| Crystal | Space group | System | Method | Remark | Cell volume per atom [Å^3/atom] | experiment |
|---|---|---|---|---|---|---|
| Mn3FeNi12 | P4/mmm | - | LDA | - | 10.3 | - |
| MnFePt | P3m1 | - | GGA-PBE | not the ground state | 14.2 | - |
| Ge9Si | I-4m2 | - | PET-MAD-S 1.6 (machine-learned potential) | - | 22.6 | - |
| Sr2ZrPbO6 | Amm2 | - | MACE-MPA-0+D3(BJ) (machine-learned potential) | - | 15.1 | - |
| CaLaAuSi3 | Amm2 | (001)-plane biaxial strain: -1.5% | r²SCAN | - | 21.6 | - |
| MnCo4Ni3 | P-4m2 | - | GGA-PBEsol | - | 10.6 | - |
| O3-NaCoO2 | R-3m | - | LAK | - | 9.5 | - |
| Cd2LaSbO6 | R-3 | - | GGA-PBE | - | 14.8 | - |
| LaPd2P2 | I4/mmm | (001)-plane biaxial strain: +1.2% | GGA-PBEsol | - | 17.3 | - |
| Ti2Si3C5 | R3m | +1.6% uniaxial deformation along [1-100] | GGA-PBEsol | - | 11.4 | - |
| CsNdTe2 | R-3m | - | SevenNet-l3i5 (machine-learned potential) | not the ground state | 42.8 | volume 40.78 Å³/atom (diffraction) |
| KLaHfZrO6 | F-43m | - | GGA-PBEsol | - | 13.9 | - |
| PbSiC2 | P-4m2 | - | LDA | - | 13.1 | - |
| In3GaSe4 | I-42m | - | PET-OMat-S (machine-learned potential) | - | 27.9 | - |
| ZnSiO3 | Ibam | C2/c symmetry prior to optimization | GGA-PBE | - | 14.4 | ZnSiO3 (C2/c): volume 11.05 Å³/atom (diffraction) |
| Ru2IrCo | P3m1 | +1% biaxial strain in the (0001) plane | MACE-MPA-0 (machine-learned potential) | - | 13.6 | - |